First-principles data

[r2SCAN] Cd3ZnO4 (Pm-3m, No. 221) (remark: doubtful): DOS near E_F (about ±0.2 eV) = 0.018 states/eV per atom
[LDA] rutile GeO2 (P42/mnm, No. 136), external pressure of 12 GPa: lowest optical phonon frequency at Γ (imaginary shown as negative) = 124.9 cm⁻¹, direction-averaged optical dielectric constant = 4.090, mean long-wavelength refractive index = 2.022, optical birefringence (extraordinary minus ordinary) = 0.081 [experiment: GeO2 (P42/mnm) at ambient pressure: electronic permittivity 4.1 (in the basal plane); GeO2 (hexagonal, P3121) at ambient pressure: size of the birefringence 0.04; GeO2 (tetragonal, rutile, P42/mnm) at ambient pressure: refractive index 2.05]
[PBEsol+D3(BJ)] BeMg3Hg3Te7 (R3m, No. 160): electron effective mass m* = 0.07 m₀
[HSE06@PBE] CdI2, atomically thin sheet, biaxially strained in plane by +2%: computed energy gap = 3.46 eV